Computed values

| Compound | Symmetry | Case | expt. | Functional | Remark | Result |
|---|---|---|---|---|---|---|
| rhombohedral NbZn | R-3m, rhombohedral | - | - | r2SCAN+rVV10 | - | total magnetic moment per atom 0.0 μB/atom |
| thiospinel MnSc2S4 | - | - | ordered moment = 5.27 μB (cubic spinel, single crystal, for Mn, 1.38 K, single-crystal neutron diffraction refinement) | DFT (PBE) | - | largest local moment 4.04 Bohr magnetons; magnetization 0.00 T; energy gain of the FM state over the most stable alternative spin configuration -15 meV per magnetic atom |
| monoclinic BiMgF7 | C2/c, monoclinic | - | - | DFT (r2SCAN) | - | atomic volume 12 A^3/atom |
| Cs4KBr5 | R-3m | - | - | DFT (r2SCAN) | - | crystallographic density Dx 3.49 g cm⁻³; energy above the lowest-energy combination of other phases 13 meV atom⁻¹; energy of cohesion 3.03 eV per atom |
| orthorhombic ThV2O6 | Cmmm, orthorhombic | - | - | r2SCAN+U | - | total magnetic moment per atom 0.2 μB/atom |
| tetragonal BaPd2Sb2 | I4/mmm, tetragonal | no spin | - | DFT (r2SCAN) | - | atomic volume 25 A^3/atom |
| LiYSe2 | R-3m | - | - | r2SCAN+rVV10 | - | crystallographic density Dx 4.62 g cm⁻³; energy above the lowest-energy combination of other phases -60 meV atom⁻¹; energy of cohesion 4.81 eV per atom |
| perovskite strontium tantalum oxynitride | I4/mcm, tetragonal | - | - | hybrid DFT (HSE06) | - | ΔHf -2.4 eV per atom |
| orthorhombic Ba18Dy7Ga5O36 | Amm2, orthorhombic | - | - | hybrid DFT (HSE06) | 4f levels left out | calculated bandgap 3.9 eV |
| trigonal BaZn2As2 | P-3m1, trigonal | - | - | DFT (r2SCAN) | - | crystallographic density Dx 5.77 g cm⁻³; energy above the lowest-energy combination of other phases 39 meV atom⁻¹; energy of cohesion 2.94 eV per atom |
| elpasolite Cs2LiGdBr6 | - | - | - | DFT (PBE) | - | total magnetic moment per atom 0.7 μB/atom |
| trigonal La2TeI2 | P-3m1, trigonal | - | - | DFT (PBE) | - | atomic volume 42 A^3/atom |